Calculated properties

Experiment gives VBO3 (R-3c) a volume of 8.64 Å³/atom (diffraction). PBE gives calcite-type VBO<sub>3</sub> a volume of 9.1 Å³ per atom.